Simulation summary

Compound  Symmetry  Method  Calculated band gap [eV]  experimental value
trigonal BiGaTeO6  P312  GW (G0W0@r2SCAN)  4.16  band gap 3.49 eV (298 K, UV-vis diffuse reflectance)
monoclinic Gd5YN6  C2/m  HSE06  0.14  -